MnC6N2H4Br2 (P21): calculated and measured properties

Volume
- calculated, r2SCAN+rVV10: 14.58 Å³/atom
- expt.: 15.32 Å³/atom (298 K, diffraction)